First-principles data

formula	space group	system	theory	result	observed
BaPd2	P6/mmm, hexagonal	-	r2SCAN	elastic Debye temperature 192.4 K	-
rock-salt GaN	Fm-3m	+1.5% biaxial strain in the (110) plane	HISS	volume 9.3 Å³/atom	unstrained GaN (P63mc): volume 11.52 Å³/atom (diffraction)